Calculated properties

| formula | symmetry | case | method | remark | result | measured |
|---|---|---|---|---|---|---|
| wurtzite GaN | P63mc | +0.75% biaxial strain in the (0001) plane | PBE+D3(BJ) | - | volume 11.8 Å³/atom | unstrained GaN (P63mc): volume 11.52 Å³/atom (diffraction) |
| Na₂BeSiO₄ | No. 7 | - | PBE+D3(BJ) | - | hole mass (harmonic mean over directions) 3.323 m_e | - |
| Pb₂TeS₅ | No. 15 | - | DFT (PBE) | - | mean electron mass 0.31 m_e | - |
| MnTe | No. 194 | ε_biax = +0.5% in the (112̄0) plane | DFT-LDA | doubtful | density of states within about 0.2 eV of the Fermi level 0.228 states/eV per atom | - |
| wurtzite BeTe | P63mc | -0.75% biaxial strain in the (0001) plane | vdW-DF-cx | - | calculated band gap 2.68 eV | unstrained BeTe (zinc blende, F-43m): band gap 2.8 eV (300 K, indirect, optical reflection) |
| ZrTi₃O₈ | No. 115 | -3% axial strain in the [001] direction | DFT (PBE) | - | energy relative to the unstrained cell 4.371 meV/atom; uniaxial stress, positive in tension -3.732 GPa | - |
| CdNi₂Br₆ | - | sheet, uniaxially strained in-plane by +1%, normal to a shortest lattice vector | DFT (PBEsol) | - | lattice constant a 3.692 Å; lattice constant b 19.71 Å; mean distance to the nearest neighbour 2.537 Å; height between the outermost atoms 3.044 Å; shortest distance from Br to its first shell of neighbours 2.495 Å; longest distance from Br to its first shell of neighbours 2.776 Å | - |
| Mo7W | Im-3m | - | DFT (PBEsol) | - | volume 15.4 Å³/atom | - |